When a (110)-oriented slab of InAu$_2$Sc (about 7 Å thick, with palladium in place of the outermost gold) is calculated with DFT (PBEsol), the calculated E$_g$ is 0.0 eV.

When the beryllium oxide (0 0 1) surface (space group P4$_2$/mnm) (film 12.1 angstroms in thickness) is calculated with HSEsol, the calculated E$_g$ is 7.0 eV. In experiments on bulk BeO (wurtzite, P63mc), the band gap is 10.6 eV.

When SnGe2N4 (space group P21/m) is calculated with r2SCAN meta-GGA, the calculated E$_g$ is 1.6 eV.

When Zr$_2$HfSi$_3$N$_8$ (space group P1) is calculated with TPSS, the calculated E$_g$ is 2.6 eV.

We ran DFT (PBE) on In2Al8P5Sb5 (space group Cm) and found that its calculated E$_g$ is 0.5 eV.

When ZnHg$_2$S$_3$ (space group Imm2) is calculated with HSE06 hybrid DFT, the calculated E$_g$ is 1.1 eV.

We ran DFT-LDA on a nanosheet of Bi$_5$SbTe$_2$Se$_7$ and found that its calculated E$_g$ is 0.6 eV.

When the θ-CuAl$_2$ (1 0 1) surface (space group I4/mcm) (film 5.6 angstroms in thickness) is calculated with DFT-LDA, the calculated E$_g$ is 0.0 eV. As measured, bulk CuAl2 (CuAl2 type, I4/mcm) has a band gap of 0 eV (a metal, no gap).

We ran r2SCAN meta-GGA on the (001) surface of Si2C (space group Fd-3m) (8.1 Å film) and found that its calculated E$_g$ is 0.0 eV.

When the tetragonal hafnium oxide (1 0 0) surface (film 14.4 angstroms in thickness) is calculated with HSE06@PBE, the calculated E$_g$ is 5.6 eV. In the lab, bulk HfO2 (phase not stated) shows a band gap of 5.68 eV (approximate value).

We ran BLYP+D3 on Cd$_6$S$_5$Se (space group P1) and found that its calculated E$_g$ is 1.1 eV.

We ran HSE06 hybrid DFT on a nanosheet of ScSbTe$_3$ and found that its calculated E$_g$ is 1.5 eV.